Simulation summary

Task: estimate the PBEsol result for PtPdSi (space group P4̄3m).
Answer: density of states N(E) averaged over approximately EF ± 0.4 eV 0.434 states/eV per atom

Task: estimate the PBE+D3(BJ) result for tetragonal SnO (under biaxial strain of -1.5% in the (001) plane).
Answer: a-axis length 3.780 Å, c-axis lattice parameter 4.800 Å, volumetric mass density 6.523 g cm⁻³, ⟨dNN⟩ 2.227 Å, smallest first-neighbour distance of tin 2.227 Å and maximum distance from Sn to its first-shell neighbors 2.227 Å
Experimentally, unstrained SnO (P4/nmm) has a = 3.799, c = 4.841 Å (diffraction). Experimentally, unstrained SnO (tetragonal, PbO (red) type, P4/nmm) has a density of 6.4 g/cm³ (X-ray).

Q: What does GFN1-xTB (tight binding) give for CdZnGa₄O₈ (space group F4̄3m)?
A: The Voigt–Reuss–Hill shear modulus is 30.36 GPa, the Young's modulus (Voigt–Reuss–Hill average) is 81.60 GPa, the single-crystal elastic constant C11 is 111.9 GPa, the single-crystal elastic constant C12 is 74.69 GPa, the single-crystal elastic constant C44 is 42.18 GPa and the Poisson's ratio (Voigt–Reuss–Hill average) is 0.344.

Task: estimate the PBEsol result for Ni₄MgPb (space group P6̄m2) (under 10 GPa).
Answer: density of states N(E) averaged over approximately EF ± 0.2 eV 0.630 states/eV per atom

Task: estimate the PET-OMat-S (machine-learned potential) result for Cr3Si-type Nb₃Pt (uniaxial strain ∥ [110]: -1%).
Answer: energy relative to the unstrained structure 1.039 meV per atom and uniaxial normal stress (compression negative) -1.960 GPa

Task: estimate the MACE-MPA-0 (machine-learned potential) result for a sheet of Hf2TaSe6 (+3.2% biaxial strain in its plane).
Answer: energy relative to the unstrained structure 16.83 meV per atom and average in-plane stress σ2D (+ tensile, − compressive) 2.036 N/m

Q: What does PBE give for WMo₅N₆ (space group C2/m) ([100]–[010] shear strain: +1.5%)?
A: The density of states N(E) averaged over approximately EF ± 0.4 eV is 0.485 states/eV per atom, the energy relative to the unstrained structure is 1.795 meV per atom and the shearing stress is 3.818 GPa.

Task: estimate the r2SCAN result for Ga₄Al₄P₇Sb (space group Pm) (remark: doubtful: it includes the strain energy of another functional's geometry).
Answer: formation energy per atom -0.56 eV atom⁻¹

Q: What does LDA (VWN) give for NbVSi₂ (space group Cmmm)?
A: The total density of states (TDOS) at EF is 0.661 states/eV per atom and the average Fermi velocity is 4.900 10⁵ m/s.

Q: What does r2SCAN give for Ti₃MoSi₂C₆ (space group C2) ((001) in-plane biaxial strain of +2%, no out-of-plane cell relaxation)?
A: The density of states N(E) averaged over approximately EF ± 0.4 eV is 0.457 states/eV per atom, the energy relative to the unstrained structure is 12.24 meV per atom and the average in-plane stress (σxx + σyy)/2 (tensile > 0) is 7.709 GPa.

Task: estimate the LDA result for V₆AuSi (space group Pm3̄).
Answer: magnetic moment 0.00 μB/atom

Task: estimate the revTPSS result for ScAg₂Mg (space group Fm3̄m).
Answer: formation energy per atom -0.26 eV atom⁻¹

Q: What does Stillinger-Weber (force field) give for ordered Zn₀.₂₅Hg₀.₇₅Se (space group P4̄3m)?
A: The mean atomic volume is 26.7 Å³ per atom.

Task: estimate the B3LYP result for SnGeSTe (space group R3m) (under biaxial strain of -1.2% in the (0001) plane) (remark: doubtful: the step to a band edge, which was taken from another method's bands, may not hold here).
Answer: calculated min. direct gap 0.944 eV

Task: estimate the r2SCAN result for half-Heusler ScNiSb (space group F-43m).
Answer: bulk elastic modulus 113 GPa

Task: estimate the PBEsol result for Ag₃Sn (space group Pm3̄m).
Answer: bulk elastic modulus 100 GPa

Task: estimate the GW (G₀W₀@PBE) result for GeSi₅ (space group I4̄m2) (under biaxial strain of -1.5% in the (110) plane) (remark: doubtful: the step to a band edge, which was taken from another method's bands, may not hold here).
Answer: calculated Eg 0.85 eV

Q: What does PBEsol give for double perovskite Cs₂AgInBr₆ (space group Fm3̄m)?
A: The mean atomic volume is 32.5 Å³ per atom.

Q: What does SCAN give for LaYO₃ (space group P3m1)?
A: The calculated min. direct gap is 4.877 eV.

Task: estimate the PBE result for Fe₉Pt₂Ni (space group P4/mmm).
Answer: mean atomic volume 12.6 Å³ per atom

Task: estimate the RPBE result for BaSrTiSnO₆ (space group F4̄3m) (remark: doubtful).
Answer: orientationally averaged effective hole mass (harmonic average) 1.119 m_0

Task: estimate the PBE result for CaMgF4 (space group P4/mmm).
Answer: wavenumber of the lowest-lying optical phonon at the Brillouin zone centre (negative if imaginary) 42.89 cm^-1, mean high-frequency relative permittivity 2.208, static refractive index n(0) averaged over directions 1.486 and ne − no 0.007

Task: estimate the rev-vdW-DF2 result for Ge₂As₂Te₅ (space group P3̄m1) (P3̄m1 ordering, 0% unlike pairs).
Answer: density of states N(E) averaged over approximately EF ± 0.4 eV 0.390 states/eV per atom and configurational energy relative to the ordered P3̄m1 structure containing 29% unlike pairs 23.60 meV per atom

Task: estimate the r2SCAN result for EuAl₄ (space group I4/mmm).
Answer: density of states N(E) averaged over approximately EF ± 0.2 eV 0.325 states/eV per atom and highest spin magnetic moment among all atomic sites 6.504 Bohr magnetons

Task: estimate the PBE result for 2H-Au (remark: without LO-TO splitting).
Answer: top zone-centre optical mode 132 cm^-1

Task: estimate the PET-OMAD-S (machine-learned potential) result for hcp Cd (under 3 GPa).
Answer: mean atomic volume 19.9 Å³ per atom
In experiments on Cd (P63/mmc) at ambient pressure, the volume is 21.59 Å³/atom (diffraction).

Task: estimate the LDA result for Sn4Hf3GeN8 (space group Pm) (+0.5% biaxial strain in the (100) plane).
Answer: mean atomic volume 15.6 Å³ per atom

Q: What does PET-OMAD-S (machine-learned potential) give for Ag2Au2TeSe (space group Amm2) (remark: doubtful: it relaxed to a cell whose proportions differ from the given one's by over 8%)?
A: The formation energy per atom is 0.11 eV atom⁻¹.

Q: What does HSE06@PBE give for a sheet of GeSSe (remark: doubtful)?
A: The ionization potential (IP) is 6.34 eV.

Task: estimate the PBE result for Ga₅AlAs₆ (space group P3m1).
Answer: me* 0.02 m_0

Task: estimate the PET-MAD-S 1.6+D3(BJ) (machine-learned potential) result for cubic BaCl₂ (space group Fm3̄m).
Answer: mean atomic volume 32.4 Å³ per atom
Experiment gives it a volume of 32.95 Å³/atom (diffraction).

Task: estimate the PET-OMat-S (machine-learned potential) result for Fe3Co10Mn (space group P3m1).
Answer: single-crystal elastic constant C44 71.00 GPa